First-principles data

MnSnTeO6 [P321]
functional: r2SCAN+U
remark: the magnetic order is undecided
net spin moment: 0.19 μB per atom
experiment: saturation moment per atom 0.5444 μB (chiral trigonal, MnSb2O6 type, powder, 2.5 K, pulsed-field magnetisation)

PrYAl6 [P-6m2]
functional: r²SCAN
remark: 4f levels left out
theoretical band-gap energy: 0.00 eV

Zr2Fe3Ge [P63/mmc]
functional: r²SCAN
B0: 135 GPa

Cu2BeSiTe4 [I-42m]
functional: an optimally tuned hybrid (PBE-based)
tuned fraction of short-range exact exchange: 31.0 %
spread of the Wannier function used for tuning: 3.09 Å²

La2GdO3(10-11) slab [P-3m1]
functional: r²SCAN
workfunction: 2.51 eV

ordered CdTe0.75Se0.25(001) slab [Pmm2]
functional: r2SCAN+rVV10
surface energy γ: 0.47 J m⁻²

CaCoN [P42/mmc], V_N^0, in the nitrogen-rich limit
functional: r²SCAN
formation energy E_f: 4.03 eV

Bi16Ge16TcTe47 [P1]
functional: r2SCAN+rVV10
remark: the magnetic order is undecided
maximum magnetic moment on an individual atom: 2.45 μ_B
net magnetization: 0.01 T
energy advantage of parallel spin alignment over the best alternative arrangement: 0.0 meV per magnetic atom